Computed values

MS2 gives Al₂CuNi (P4/mmm, no. 123) ((001) plane strained biaxially by +3%) a density of states within about 0.2 eV of the Fermi level of 0.261 states/eV per atom and a mean Fermi velocity of 8.851 10⁵ m/s.

PBEsol predicts that Ni₂PdRuSi₄ (Pm, no. 6) has a density of states within about 0.2 eV of the Fermi level of 0.219 states/eV per atom.

vdW-DF-cx gives InScBiI (P-6m2) a density of states within about 0.2 eV of the Fermi level of 0.615 states/eV per atom.

PBEsol predicts that a freestanding sheet of ScGa₂SbSe₂Te₄ has a density of states within about 0.2 eV of the Fermi level of 0.288 states/eV per atom.

LAK predicts that ZrTiSi2 (P2/m) has a density of states within about 0.2 eV of the Fermi level of 0.474 states/eV per atom and a mean Fermi velocity of 3.929 10⁵ m/s.

PBE predicts that Sb2PI (R-3m) (at 4.5 GPa) has a density of states within about 0.2 eV of the Fermi level of 0.535 states/eV per atom and a mean Fermi velocity of 8.165 10⁵ m/s.

LDA gives RuMgAs₂ (R3m, no. 160) (with the lattice vectors of MgRuP₂) a density of states within about 0.2 eV of the Fermi level of 0.723 states/eV per atom and a mean Fermi velocity of 4.130 10⁵ m/s.

LDA predicts that Al4C2Sn (R3m) has a density of states within about 0.2 eV of the Fermi level of 0.223 states/eV per atom.

PBE predicts that FeBiO₃ (P4mm, no. 99) (remark: not the ground state) has a density of states within about 0.2 eV of the Fermi level of 0.170 states/eV per atom, a spin polarisation near the Fermi level of -16.64 % and a largest spin moment on one atom of 3.402 μB. When FeBiO3 (rhombohedrally distorted perovskite, R3c) is measured, the ordered moment is 4.11 μB (single crystal, for Fe).

PBE gives VZrSi₂ (Pmmm, no. 47) (with the lattice vectors of NbVSi₂) a density of states within about 0.2 eV of the Fermi level of 0.655 states/eV per atom.

rSCAN gives TaNbN2 (P3m1) a density of states within about 0.2 eV of the Fermi level of 0.231 states/eV per atom and a mean Fermi velocity of 3.366 10⁵ m/s.

PBEsol predicts that GdRh3B (Pm-3m) has a density of states within about 0.2 eV of the Fermi level of 0.690 states/eV per atom, a spin polarisation near the Fermi level of 0.09 % and a largest spin moment on one atom of 6.806 μB.